| Compound | Space group | System | Theory | Result | lab value |
|---|---|---|---|---|---|
| TaP | I41md | - | r²SCAN | lattice constant a 3.323 Å; lattice constant c 11.41 Å; density 11.17 g/cm³; mean distance to the nearest neighbour 2.526 Å; shortest distance between two atoms 2.526 Å | a = 3.32, c = 11.34 Å (body-centred tetragonal, non-centrosymmetric, single crystal, 300 K, x-ray diffraction), density 10.9 g/cm³ (NbAs type) |
| CaCo₂As₂(101) | I4/mmm | 11.2-Å-thick slab | LDA | density of states within about 0.2 eV of the Fermi level 0.819 states/eV per atom; spin polarisation near the Fermi level 2.86 %; largest spin moment on one atom 0.115 μB | - |